Calculated properties

Pt3Cd in Pm-3m | LAK | V/N 17 Å³ per atom
GaCrP in P6̄2m, No. 189, on the lattice of TiCrP | PBEsol | mean NN distance 2.383 angstrom | average distance from the Ga site to its 11 nearest neighbors 2.622 angstrom
KMnSb in P4/nmm, No. 129 | r²SCAN | V/N 30 Å³ per atom [experiment: volume = 29.00 Å³/atom (diffraction)]
bulk Janus 3R-MoSSe, -1% biaxial strain in the (0001) plane | PBE+D3(BJ) | V/N 18 Å³ per atom
GaB3N2As2 in Pmm2 | HSE06@PBE | computed band gap E_g 0.8 eV
BaSrTi2O6 in P4/mmm | rigid-ion Morse (force field) (remark: doubtful) | energy relative to the Amm2 ordering 2.657 meV/atom
CdS in P3m1 | PBE | lowest ω_opt(Γ) (< 0 if imaginary) 20.60 cm^-1
Ag₂In₂Sn in Cm, No. 8, +1% biaxial strain in the (100) plane | PBEsol | a 9.788 angstrom | b-axis length 4.332 angstrom | length of lattice vector c 6.827 angstrom | volumetric mass density 8.759 g/cm³ | mean NN distance 2.987 angstrom | shortest In nearest-neighbour distance 2.952 angstrom